Computed values

DFT (r2SCAN) gives RhCo (P4/mmm) (remark: doubtful: a missing or small moment may come from starting with too little spin, or none) a density of states N(E) averaged over approximately E$_F$ ± 0.4 eV of 1.650 states/eV per atom.
RPBE gives LaAg$_5$ (P6/mmm) a density of states at the Fermi level of 0.528 states/eV per atom.
DFT (LDA) gives WMoS2Te2 (P-6m2) (remark: without LO-TO splitting) a highest-frequency Γ mode without LO–TO splitting of 411 cm⁻¹.
MACE-MPA-0 (machine-learned potential) predicts that CoNiB (Ima2) (under biaxial strain of -0.5% in the (001) plane) has a total energy per atom referenced to zero strain of 0.534 meV per atom and an average of the two in-plane principal stresses (tension taken as positive) of -1.970 GPa.
DFT (r2SCAN) predicts that PtCu2 (P-3m1) (remark: doubtful: it includes the strain energy of another functional's geometry) has an E$_{form}$ of -0.11 eV atom⁻¹.
DFT (r2SCAN) gives Ir$_7$Pt (Cmmm) (under biaxial strain of +1.2% in the (010) plane) a density of states N(E) averaged over approximately E$_F$ ± 0.2 eV of 1.010 states/eV per atom, a total energy per atom referenced to zero strain of 7.773 meV per atom and an average of the two in-plane principal stresses (tension taken as positive) of 7.033 GPa.
DFT (PBEsol) gives RuNi$_3$GeSi$_3$ (Pm) an average volume per atom of 12.5 Å³/atom.
PET-OMat-S (machine-learned potential) gives IrAgCd$_4$Al$_2$ (R3m) (under 20 GPa) an average volume per atom of 15.8 Å³/atom.
PET-OMAD-S (machine-learned potential) gives Sr2CuWSe6 (Fm-3m) a lowest q = 0 optical phonon frequency ν$_{opt}$ (minus sign if imaginary) of -82.08 cm⁻¹.
PET-OMAD-S (machine-learned potential) predicts that ZrTaWN$_3$ (P3m1) (under 20 GPa) has an average volume per atom of 10.1 Å³/atom.
PET-OMat-S+D3(BJ) (machine-learned potential) predicts that TaNb$_2$BiO$_{10}$ (P$\bar{4}$) has a bulk modulus B of 44 GPa.
DFT (PBE) predicts that Fe$_2$Co$_2$N (P4/mmm) (under 7.5 GPa) has a magnetic moment per atom of 1.56 μB/atom.
SevenNet-0 (machine-learned potential) predicts that Co4Cu (Cm) (-3% uniaxial strain along [100], other dimensions held) has a total energy per atom referenced to zero strain of 8.563 meV per atom and a stress along the uniaxial loading direction (positive for tension) of -8.724 GPa.
r2SCAN+rVV10 gives HfTiS$_4$ (P3m1) a calculated smallest direct gap of 0.776 eV.
PET-OMat-S (machine-learned potential) gives WNb2 (P-3m1) (remark: without LO-TO splitting) a highest-frequency Γ mode without LO–TO splitting of 206 cm⁻¹.
DFT (PBE) gives Hf2TiVO8 (Cm) a magnetic moment per atom of 0.08 μB/atom.
DFT (r2SCAN) gives K$_2$TaNbO$_6$ (Pm) (under biaxial strain of -2.25% in the (001) plane) a calculated band gap E$_g$ of 2.12 eV. Experimentally, unstrained KTa0.5Nb0.5O3 (alloy) has a band gap of 3.6 eV.
DFT (PBE) predicts that SnOS (P2$_1$3) has a bulk modulus B of 93 GPa.
SevenNet-0 (machine-learned potential) predicts that NiV$_2$ (Fm$\bar{3}$m) has an average volume per atom of 14.3 Å³/atom.
HSE06@PBE predicts that a two-dimensional structure of WMoSe$_3$Te (remark: doubtful) has an E$_{vac}$ − E$_{CBM}$ of 3.60 eV.
RPBE predicts that 3C-SiC (uniaxial ε_[001] = +2.4%, ε$_⊥$ = 0) has a lowest q = 0 optical phonon frequency ν$_{opt}$ (minus sign if imaginary) of 746.4 cm⁻¹.
DFT (r2SCAN) gives CuMnAsO4 (Pnma) a maximum site-projected spin moment of 4.550 μ_B.
AM05 gives W$_2$MoIrO$_8$ (Cmm2) an average volume per atom of 11.0 Å³/atom.
PET-OMat-S (machine-learned potential) gives Cu2SeTe (P-6m2) a bulk modulus B of 79 GPa.
DFT (PBE) predicts that tetragonal lanthanum silver vanadium oxide LaAgV2O6 (P4/mmm) (at p = 8 GPa) has an average volume per atom of 11.0 Å³/atom.
DFT (LDA) gives InAl$_2$AsBi$_2$ (Cm) an average volume per atom of 29.4 Å³/atom.
PET-MAD-S 1.6 (machine-learned potential) gives HfNb$_2$Mo$_3$N$_6$ (P3m1) (+1.5% uniaxial strain parallel to [1$\bar{1}$00]) a total energy per atom referenced to zero strain of 2.589 meV per atom and a stress along the uniaxial loading direction (positive for tension) of 5.165 GPa.
SevenNet-0 (machine-learned potential) gives CaSrHf$_2$O$_6$ (P4/mmm) an E$_{form}$ of -3.34 eV atom⁻¹.
PET-OMat-S (machine-learned potential) predicts that wurtzite SiGe (P6$_3$mc) ((10$\bar{1}$0)-plane biaxial strain: +2.4%, cell clamped out of plane) has a lowest q = 0 optical phonon frequency ν$_{opt}$ (minus sign if imaginary) of 77.75 cm⁻¹.
HSE06@PBE predicts that BaPbSn$_2$O$_6$ (Amm2) (under biaxial strain of -4.5% in the (100) plane) has a calculated band gap E$_g$ of 3.19 eV.
WC predicts that Ru$_2$FeSn (Fm$\bar{3}$m) has a density of states N(E) averaged over approximately E$_F$ ± 0.2 eV of 0.613 states/eV per atom, an average electron speed at the Fermi level of 3.544 10⁵ m/s, a DOS spin polarization near E$_F$ of 62.50 % and a maximum site-projected spin moment of 3.169 μ_B. When Ru2FeSn (Fm-3m) is measured, the ordered moment is 3.16 μB (for Fe, 15 K, neutron powder diffraction).
DFT (r2SCAN) predicts that B2 CoFe (under 5 GPa) has an average volume per atom of 11.1 Å³/atom. Experiment gives CoFe (Pm-3m) at ambient pressure a volume of 11.66 Å³/atom (diffraction).